With optB88-vdW, we obtain for Ti5Pt3 (space group Cmmm) a formation energy of -0.73 eV/atom.

With DFT (LDA), we obtain for Sr4As (space group Pm-3m) a formation energy of -0.47 eV/atom.

Calculations on Ta$_{2}$GeC (space group #194) with DFT-HSE06 yield a volume of 14.1 Å³/atom.

With DFT-r2SCAN, we obtain for CsNa$_{2}$BiBr$_{6}$ (space group #146) ((0001)-plane biaxial strain: -2.4%) a strain normal to the (0001) plane of 2.248 %.

Calculations on Sr$_{3}$Hf$_{2}$TiPt$_{6}$ (space group #65) with r2SCAN+rVV10 yield a density of states within about 0.4 eV of the Fermi level of 0.555 states/eV per atom.

Calculations on La$_{2}$RhZnC (space group #123) with DFT-HSE06 (remark: without LO-TO splitting) yield a highest zone-center phonon frequency of 680 cm-1.

With PET-OMAD-S (machine-learned potential), we obtain for Hg$_{2}$Zn$_{3}$S$_{2}$Se$_{3}$ (space group #160) a shear modulus (Hill average) of 21.41 GPa, a Young's modulus (Hill average) of 57.41 GPa, an elastic constant C11 of 89.63 GPa, an elastic constant C12 of 42.00 GPa, an elastic constant C13 of 42.01 GPa and an elastic constant C33 of 111.6 GPa.

Calculations on W8NbMo (space group P-1) (-4.5% biaxial strain in the (001) plane) with HSE12s+SOC yield a density of states within about 0.2 eV of the Fermi level of 0.341 states/eV per atom, an energy relative to the unstrained cell of 123.2 meV/atom and a mean in-plane stress, positive in tension of -28.36 GPa.

With DFT-r2SCAN, we obtain for Na$_{2}$InBi (space group #63) (remark: without LO-TO splitting) a highest zone-center phonon frequency of 172 cm-1.

With DFT (LDA), we obtain for Sc$_{3}$ZnS (space group #221) a bulk modulus of 86 GPa.

With PET-OMat-S (machine-learned potential), we obtain for Mg$_{2}$As$_{2}$O$_{7}$ (space group #12) (15 GPa) (remark: without LO-TO splitting) a highest zone-center phonon frequency of 1047 cm-1. In the lab, Mg2As2O7 (C2/m) at ambient pressure shows a highest zone-centre phonon of 1006 cm⁻¹ (powder, highest infrared absorption maximum).

With DFT-HSE06, we obtain for ScPtPd$_{2}$ (space group #123) (10 GPa) a density of states within about 0.2 eV of the Fermi level of 0.437 states/eV per atom and a mean Fermi velocity of 5.464 10⁵ m/s.

With DFT (LDA), we obtain for InGa$_{5}$As$_{6}$ (space group #157) a calculated band gap of 0.00 eV.

Calculations on AlB$_{2}$N$_{3}$ (space group #36) with DFT-r2SCAN yield a lattice constant a of 2.723 Å, a lattice constant b of 14.61 Å, a lattice constant c of 4.362 Å, a density of 3.468 g/cm³, a mean distance to the nearest neighbour of 1.609 Å and a shortest distance from B to its first shell of neighbours of 1.559 Å.

With DFT-HSE06, we obtain for Hf2PdSi2 (space group Immm) a volume of 16.5 Å³/atom.

Calculations on PtB (space group #141) with DFT-r2SCAN yield a density of 15.68 g/cm³, a mean distance to the nearest neighbour of 2.016 Å, a lattice constant a of 3.435 Å, a lattice constant c of 14.79 Å and a mean distance from the Pt site to its 7 nearest neighbours of 2.433 Å. In the lab, PtB (P63/mmc) shows a density of 17.253 g/cm³ (X-ray).

With DFT (LDA), we obtain for LaSc2NO2 (space group P-3m1) a formation energy of -3.03 eV/atom.

Calculations on PrYO$_{2}$ (space group #166) with DFT-r2SCAN (remark: doubtful: the cell isn't fully relaxed) yield a volume of 19.8 Å³/atom.

With DFT-r2SCAN, we obtain for TiSi2C3 (space group P3m1) a volume of 11.2 Å³/atom.

Calculations on BiIn$_{3}$Te$_{6}$ (space group #160) with r2SCAN+rVV10 yield a formation energy of -0.34 eV/atom.

With HSE03, we obtain for Mo$_{2}$Si (space group #140) a calculated band gap of 0.00 eV.

With DFT (LDA), we obtain for MnFeTe$_{2}$ (space group #115) a net magnetic moment of 0.93 μB/atom.

With DFT-PBEsol, we obtain for GaAl2PSb2 (space group Imm2) a longitudinal speed of sound in a polycrystal of 4.991 km/s, a transverse speed of sound in a polycrystal of 2.825 km/s and an elastic Debye temperature of 316.5 K.

With DFT-PBEsol, we obtain for CaLaPTe (space group #160) a calculated smallest direct gap of 1.254 eV.

Calculations on ScIn$_{3}$AlN$_{5}$ (space group #160) (under uniaxial strain of +3% in the [1-100] direction) with SevenNet-l3i5 (machine-learned potential) yield a volume of 14.9 Å³/atom.

Calculations on NiO (space group #166) (under uniaxial strain of -2.25% in the [11-20] direction) with DD-PBE0 yield a calculated band gap of 1.60 eV. Measurements on unstrained NiO (R-3m) find a band gap of 3.5 eV (4 K, optical reflectivity).

With MACE-MPA-0 (machine-learned potential), we obtain for BaCa$_{5}$Sr$_{2}$Ta$_{4}$O$_{18}$ (space group #174) an elastic Debye temperature of 372.7 K.

With WC, we obtain for Pt3Cd (space group Pm-3m) a density of states within about 0.2 eV of the Fermi level of 0.924 states/eV per atom and a mean Fermi velocity of 4.298 10⁵ m/s.

With DFT-r2SCAN, we obtain for Hf$_{3}$VN$_{4}$ (space group #47) (in the unit cell of Hf$_{3}$TiN$_{4}$) a mean distance to the nearest neighbour of 2.219 Å and a mean distance from the V site to its 6 nearest neighbours of 2.230 Å.

Calculations on LiCuAl$_{2}$SeTe$_{3}$ (space group #1) with DFT-r2SCAN yield a volume of 26.9 Å³/atom.

With r2SCAN-L, we obtain for Mg$_{2}$Zn$_{4}$SSe$_{2}$Te$_{3}$ (space group #6) (remark: doubtful: it includes the strain energy of another functional's geometry) a formation energy of -0.83 eV/atom.

Calculations on Al$_{2}$PAsO$_{8}$ (space group #65) with DFT-r2SCAN yield a hole mass (harmonic mean over directions) of 1.328 m_e.